{"formula": "YBi7Au4O18", "sg": "P1", "xc": "DFT-r2SCAN", "bulk modulus B_0 [GPa]": 62}
{"formula": "Li3Cu12Si4", "sg": "I-43d", "xc": "DFT-r2SCAN", "bulk modulus B_0 [GPa]": 129}
{"formula": "Sc3Ge2Se3", "sg": "I4/mmm", "xc": "DFT-PBEsol", "bulk modulus B_0 [GPa]": 83}
{"formula": "Zn4In2O7", "sg": "P63/mmc", "xc": "r²SCAN+rVV10", "bulk modulus B_0 [GPa]": 155}
{"formula": "CuAlSiO4", "sg": "R3", "xc": "r²SCAN+U", "bulk modulus B_0 [GPa]": 129}
{"formula": "ScInTeSe", "sg": "R3m", "xc": "DFT-r2SCAN", "bulk modulus B_0 [GPa]": 38}
{"formula": "LaIrB", "sg": "P21/c", "xc": "DFT-r2SCAN", "bulk modulus B_0 [GPa]": 117}
{"formula": "C11b niobium disilicide", "sg": "I4/mmm", "xc": "DFT-PBEsol", "bulk modulus B_0 [GPa]": 183, "lab value": "NbSi2 (P6222): bulk modulus = 191.5 GPa (single crystal, resonant ultrasound spectroscopy)"}
{"formula": "aluminum antimonate (AlSbO4)", "sg": "I41md", "xc": "DFT-r2SCAN", "bulk modulus B_0 [GPa]": 222}
{"formula": "YAsO3", "sg": "P21/c", "xc": "DFT-r2SCAN", "bulk modulus B_0 [GPa]": 110}
{"formula": "chalcopyrite cadmium silicon arsenide", "xc": "DFT-r2SCAN", "bulk modulus B_0 [GPa]": 68}
{"formula": "Cs3LiSi4As4Te4", "sg": "R3m", "xc": "DFT-r2SCAN", "bulk modulus B_0 [GPa]": 5}